DFT results

crystal  space group  system  method  remark  result  experiment
monoclinic Ti3CN2  C2/m  ordered variant in C2/m  DFT-LDA  -  calculated band gap E_g 0.00 eV  -
monoclinic Ge13C3  Cm  -  PET-OMat-S (machine-learned potential)  -  lowest zone-center optical phonon frequency (negative if imaginary) 47.81 1/cm  -
cubic SrCaFeTaO6  F-43m  -  DFT (PBEsol)  -  mean density of states in a window of roughly ±0.2 eV centred on E_F 0.285 states/eV per atom; near-E_F spin polarization 5.50 %; largest atomic spin magnetic moment 3.687 μ_B  -
HfGeO4  Cmmm  +3% biaxial strain in the (001) plane, other dimensions held  DFT-LDA  -  lowest zone-center optical phonon frequency (negative if imaginary) 141.6 1/cm  -
orthorhombic ordered Sn0.5Ge0.5  Imm2  uniaxial strain ∥ [010]: +1%  DFT (PBEsol)  -  mean density of states in a window of roughly ±0.2 eV centred on E_F 0.092 states/eV per atom; strain-induced change in total energy 0.592 meV atom⁻¹; σ_uniaxial (tensile > 0) 0.735 GPa  -
tetragonal In5N2Sb3  I-4m2  biaxially strained by +0.8% in the (001) plane  DFT (PBE)  -  volume 27.0 Å³ per atom  -
hexagonal HfMoSe4  P-6m2  pressure: 6 GPa  rev-vdW-DF2  -  density of states at the Fermi level 0.245 states/eV per atom  -
orthorhombic GaScInN3  Imm2  -  PET-OMAD-S (machine-learned potential)  without LO-TO splitting  highest optical phonon frequency at Γ 568 1/cm  -
FeB-type lanthanum monosilicide  Pnma  pressure: 2 GPa  DFT (PBEsol)  -  largest La–ligand distance in the first coordination shell 3.235 angstrom; change in cell volume -2.567 %  -
triclinic In2GaAl3P2N4  P1  biaxially strained by +1.2% in the (001) plane  DFT (PBEsol)  -  calculated lowest direct band-gap energy E_dir 1.232 eV  -
PdPtSeTe  Pmm2  -  SevenNet-0 (machine-learned potential)  without LO-TO splitting  highest optical phonon frequency at Γ 213 1/cm  -
orthorhombic CdB2CSn  Ima2  pressure: 9 GPa  TPSS  -  mean density of states in a window of roughly ±0.2 eV centred on E_F 0.316 states/eV per atom  -
tetragonal TaVO4  P-42_1m  AFM stacking of FM (100) layers  DFT (PBEsol)  -  magnetization M 0.00 μ_B/atom  -
trigonal InAl2As2Bi  P3m1  -  DFT-LDA  -  volume 26.5 Å³ per atom  -
Mo2SeS3  -  sheet, +1.6% uniaxial strain along a shortest lattice vector, other dimensions held  PW91  -  electron affinity 4.15 eV  -
rhombohedral MoCoAl10  R-3  +2.4% (0001) biaxial strain, out-of-plane dimension fixed  PET-OMat-S (machine-learned potential)  -  strain-induced change in total energy 12.41 meV atom⁻¹; mean biaxial stress (tension positive) 5.199 GPa  -
trigonal Cd3S2Se  P-3m1  +1.5% (10-10) biaxial strain, out-of-plane dimension fixed  DFT (PBEsol)  -  average distance from each atom to its closest neighbor 2.742 angstrom; d_min(Se–first shell) 2.812 angstrom; largest Se–ligand distance in the first coordination shell 2.826 angstrom  -
orthorhombic Ga4P2AsSb  Amm2  -  SevenNet-0 (machine-learned potential)  -  volume 23.3 Å³ per atom  -
cassiterite (tin(IV) oxide)  -  biaxially strained by +1% in the (001) plane  DFT (PBE)  without LO-TO splitting  highest optical phonon frequency at Γ 690 1/cm  unstrained SnO2 (P42/mnm): highest zone-centre phonon 781 cm⁻¹ (Raman)
LuNbSe6  Pm  at 2 GPa  DFT (PBEsol)  -  mean density of states in a window of roughly ±0.2 eV centred on E_F 0.244 states/eV per atom  -
trigonal tellurium  P3_121  biaxially strained by -0.75% in the (0001) plane  PBE+D3(BJ)  -  strain along the (0001) plane normal 0.575 %  -
Mg2HfGeO6  R3  -  SevenNet-0 (machine-learned potential)  -  volume 10.9 Å³ per atom  -
monoclinic GaY2BAs4  Pm  -  DFT (PBEsol)  -  enthalpy of formation -0.57 eV atom⁻¹  -
tetragonal RbLiPb2Cl6  P4/mmm  -  DFT-LDA  -  volume 33.2 Å³ per atom  -
ZrTiS4  P-4m2  at 6 GPa  PET-OMat-S (machine-learned potential)  -  volume 18.5 Å³ per atom  -
monoclinic CdHgZn2S4  Cm  -  DFT (PBE)  -  hole effective mass m_h* harmonically averaged over directions 0.304 m0  -
12R-PbI2  R-3m  -  optB88-vdW  -  lowest zone-center optical phonon frequency (negative if imaginary) 17.43 1/cm  -
Zr2Al  I4/mcm  -0.8% biaxial strain in the (001) plane  EAM (force field)  -  volume 21.3 Å³ per atom  -
trigonal In2Ga3AuBi6  P3m1  -  PET-OMAD-S (machine-learned potential)  -  single-crystal elastic constant C44 8.35 GPa; Poisson's ratio (Voigt–Reuss–Hill average) 0.382; longitudinal wave velocity of the polycrystalline aggregate 2.599 km/s; polycrystalline transverse sound velocity 1.136 km/s; θ_D from the mean sound velocity 118.2 K  -
tetragonal LaZn2InAs  P4/nmm  -  WC  -  mean density of states in a window of roughly ±0.2 eV centred on E_F 0.352 states/eV per atom  -
orthorhombic MgCoO2  Pmc2_1  -  PET-OMat-S (machine-learned potential)  not the ground state  lowest zone-center optical phonon frequency (negative if imaginary) 98.48 1/cm  -
tetragonal lithium selenoindate (LiInSe2)  P4/mmm  -  PET-OMAD-S (machine-learned potential)  -  volume 21.0 Å³ per atom  -